Computed values

According to LDA, bromellite (BeO) has a computed E_g^dir of 8.043 eV. Measurements on it find a band gap of 10.59 eV (ground-state structure, not zinc-blende). At the GGA-PBEsol level, VTiSi4 in F222 (remark: without LO-TO splitting) shows a maximum zone-center phonon frequency (no LO-TO splitting) of 470 cm^-1. According to GGA-PBEsol, Al2PSb in P-4m2, tetragonal (+2% axial strain along [100] at fixed cross-section) has a ΔE vs. the undeformed cell of 3.657 meV per atom and a longitudinal stress in uniaxial tension (+) or compression (−) of 2.360 GPa. At the PET-OMAD-S (machine-learned potential) level, MgAg2Cd in Fm-3m, cubic (remark: without LO-TO splitting) shows a maximum zone-center phonon frequency (no LO-TO splitting) of 216 cm^-1. At the GGA-PBEsol level, MoAg in P4/nmm, tetragonal shows a heat of formation of 0.41 eV per atom. According to GGA-PBE, Ca3NSb in Pm-3m, cubic has a computed E_g of 0.43 eV. At the PET-OMat-S (machine-learned potential) level, TiTaW2 in Cmm2, orthorhombic shows a min. optical phonon freq. at Γ (imag. as negative) of 67.71 cm^-1. At the WC level, L12 Ni3Ge (fixed Ni3Si cell) (remark: doubtful: the average over energy may be far from the value at the Fermi level itself, and can even change the other way) shows a D(E) averaged from about 0.2 eV below to about 0.2 eV above E_F of 0.543 states/eV per atom and a Fermi velocity averaged over the Fermi surface of 1.528 10⁵ m/s. At the LDA (VWN) level, NiRh3Al4 in Im-3m, cubic (remark: doubtful: it includes the strain energy of another functional's geometry) shows an excess enthalpy over a mechanical mixture of Pm-3m NiAl and Pm-3m RhAl of 37.53 meV per atom. According to GW (G0W0 from PBEsol), zinc-blende GaP in F-43m (-3% biaxial strain in the (111) plane, other dimensions held) has a computed E_g^dir of 3.073 eV. As measured, unstrained GaP (F-43m) has a smallest direct gap of 2.78 eV (298 K, at zone centre). At the PET-OMAD-S (machine-learned potential) level, B2NP in P-4m2, tetragonal shows a mean atomic volume of 8.7 A^3/atom. At the PBE+D3(BJ) level, GaBNAs in P-6m2, hexagonal ((0001) biaxial strain, ε = +1%) shows a mean atomic volume of 16.0 A^3/atom. At the PET-OMat-S (machine-learned potential) level, purple plague (AuAl2) in Fm-3m, cubic ((110) biaxial strain, ε = -0.8%) shows a mean atomic volume of 18.4 A^3/atom. Measurements on unstrained AuAl2 (Fm-3m) find a volume of 18.00 Å³/atom (diffraction). At the GW (G0W0 from PBE) level, BeZnS2 in P3m1, trigonal ((0001) biaxial strain, ε = +1.5%) shows a computed E_g of 4.50 eV. At the LDA level, ZrO2 in P4_2/nmc, tetragonal (at p = 2.5 GPa) shows a computed E_g^dir of 4.015 eV. Experimentally, ZrO2 (tetragonal, P42/nmc) has a smallest direct gap of 5.87 eV (film, nanostructure, 5 nm layers in Al2O3 nanolaminate, Al2O3 absorption subtracted, optical transmission and reflection). At the GGA-PBEsol level, Sc3ZnC in Pm-3m, cubic shows a Poisson's ratio ν_H in the Hill approximation of 0.281, a polycrystalline longitudinal sound velocity of 6.493 km/s, a transverse sound velocity v_t of the polycrystalline aggregate of 3.583 km/s and a Debye temperature from elastic constants of 455.6 K.